Computed values

At the PBEsol+D3 level, C8H32N4O16P4 (I-4) shows a mean electron effective mass of 1.05 m_e. At the PBEsol level, Ni3Au2Zn3 (P-4m2) ([001] axis strained uniaxially by +0.75%) shows a calculated band gap of 0.00 eV. According to mBEEF, Mn2FePtCo2 (P4mm) has a density of states within about 0.2 eV of the Fermi level of 0.427 states/eV per atom, a spin polarisation near the Fermi level of 20.35 % and a largest spin moment on one atom of 3.658 μB. At the r2SCAN+D4 level, C2H8AtN (C2/m) (remark: without LO-TO splitting) shows a highest zone-center phonon frequency of 3140 cm-1. At the PBEsol level, PbZrP2O8 (C2/m) (keeping the BaZrP2O8 lattice) (remark: doubtful) shows a hole mass (harmonic mean over directions) of 3.189 m_e. At the LDA level, La2GeI2 (R-3m) (at 8 GPa) shows a volume of 29.8 Å³/atom. Experimentally, La2GeI2 (R-3m) at ambient pressure has a volume of 37.51 Å³/atom (diffraction). At the MGGAC level, Cs4Ag2PAs (Amm2) (+1.6% biaxial strain in (100), no Poisson relaxation) shows a calculated band gap of 1.49 eV. At the EV93 level, HfSn4Se10 (P-3m1) shows a mean electron effective mass of 0.51 m_e. At the PBEsol level, Mn3B4 (Immm) (at 4 GPa) shows a density of states within about 0.2 eV of the Fermi level of 0.626 states/eV per atom, a spin polarisation near the Fermi level of 17.79 % and a largest spin moment on one atom of 1.579 μB. In experiments on Mn3B4 (orthorhombic, Immm) at ambient pressure, the ordered moment is 2.92 μB (for Mn, 4.2 K, Mn I site). At the r2SCAN level, Hf6NiPt (Pm-3) (keeping the Nb6NiPt lattice) shows a density of states within about 0.2 eV of the Fermi level of 0.913 states/eV per atom. At the r2SCAN level, HgPt5Pd2 (I4/mmm) shows a volume of 15.7 Å³/atom. According to HSE06, MgPt5Al4 (P4/mmm) has a formation energy of -1.11 eV/atom.